First-principles data

r²SCAN predicts that Ag2GeS3 (space group Cmc21) has a calculated band gap of 0.94 eV. In experiments on Ag2GeS3 (Cmc21), the optical gap is 2.04 eV (extrapolated as for an indirect gap, at an unstated temperature, by diffuse reflectance, on a polycrystalline sample).
r²SCAN predicts that NaErSe2 (space group R-3m) has a calculated band gap of 0.87 eV.